formula; symmetry; case; observed; theory; remark; result
P4SO6; P21/c; under an applied pressure of 2 GPa; -; rVV10; -; harmonic average of the effective mass of holes over crystal directions 0.758 mₑ
Y6IrO12; R-3; +3% uniaxial strain parallel to [0001]; -; DFT-PBEsol; doubtful; harmonic average of the effective mass of holes over crystal directions 3.249 mₑ
Mg2BeCd3Te6; P3m1; -1% biaxial strain in the (0001) plane; -; DFT-PBEsol; -; "harmonic average of the effective mass of holes over crystal directions 0.273 mₑ; strain-induced change in total energy 1.504 meV/atom; half-trace of the in-plane stress tensor (compression negative) -0.697 GPa"
LuAgS2; I41md; under an applied pressure of 1.5 GPa; -; DFT-PBEsol; -; harmonic average of the effective mass of holes over crystal directions 0.510 mₑ
wurtzite-stannite Cu2ZnSiS4; -; -; -; DFT-PBEsol; -; harmonic average of the effective mass of holes over crystal directions 0.643 mₑ
CdInGaGeN4; I-4; -; -; DFT-r2SCAN; -; harmonic average of the effective mass of holes over crystal directions 0.266 mₑ
ordered ZnS0.25Se0.75; Amm2; uniaxially strained by -1.5% along [010], zero transverse strain; -; AM05; -; harmonic average of the effective mass of holes over crystal directions 0.306 mₑ
CuGa2PS2; I-4m2; -; -; DFT-r2SCAN; -; harmonic average of the effective mass of holes over crystal directions 0.406 mₑ
Ti2RuNiSb2; I-42d; -; -; DFT-r2SCAN; -; harmonic average of the effective mass of holes over crystal directions 0.711 mₑ
Sn2BO3Br; P321; -; -; vdW-DF3-opt2; -; harmonic average of the effective mass of holes over crystal directions 1.077 mₑ
C10H10Cl4N2Pt; C2/m; -; -; HSE06+D3(BJ); doubtful; harmonic average of the effective mass of holes over crystal directions 5.034 mₑ
In2AlN3; P3m1; -; -; rSCAN; -; harmonic average of the effective mass of holes over crystal directions 0.370 mₑ
Ga5Al3Te3Se5; P3m1; sheared by +2.4% between the [11-20] and [1-100] axes; -; r2SCAN+D3(BJ); -; "harmonic average of the effective mass of holes over crystal directions 0.295 mₑ; strain-induced change in total energy 1.612 meV/atom; shear stress τ 0.829 GPa"
C7H11NO4; P21; -; -; rVV10; doubtful; harmonic average of the effective mass of holes over crystal directions 4.675 mₑ
KAuCl4; P21/c; uniaxially strained by +2.4% along [010], zero transverse strain; -; DFT-r2SCAN; doubtful; harmonic average of the effective mass of holes over crystal directions 3.037 mₑ
ScF3; P63/mmc; -; -; DFT-PBEsol; -; harmonic average of the effective mass of holes over crystal directions 2.082 mₑ
ZrMoWO8; Cm; +0.75% uniaxial strain parallel to [010]; -; DFT-PBEsol; doubtful; harmonic average of the effective mass of holes over crystal directions 1.951 mₑ
Ba2Y2O5; P21/c; -; -; DFT-r2SCAN; doubtful; harmonic average of the effective mass of holes over crystal directions 6.002 mₑ
In2Sc3GaN6; Pm; -; -; DFT-PBEsol; -; harmonic average of the effective mass of holes over crystal directions 0.491 mₑ
CsICl6; R-3; (0001) in-plane biaxial strain of -4.5%, no out-of-plane cell relaxation; -; PBEsol+D3(BJ); doubtful; harmonic average of the effective mass of holes over crystal directions 1.244 mₑ
SnH2F2; C2/c; -; -; r2SCAN+D3(BJ); doubtful; harmonic average of the effective mass of holes over crystal directions 1.076 mₑ
CoAlCl6; C2/c; -; -; SCAN+rVV10; doubtful; harmonic average of the effective mass of holes over crystal directions 2.898 mₑ
ZrS3; Cmcm; +1% uniaxial strain along [001]; unstrained ZrS3 (P21/m): hole mass 0.49 m_e (along a, nano-ARPES); GFN1-xTB (tight binding); doubtful: it relaxed to a cell whose proportions differ from the given one's by over 8%; "harmonic average of the effective mass of holes over crystal directions 2.076 mₑ; strain-induced change in total energy 0.539 meV/atom; tension-positive uniaxial stress 0.898 GPa"
Sr2TaNbN2O4; P4cc; -; -; mTASK; doubtful; harmonic average of the effective mass of holes over crystal directions 0.504 mₑ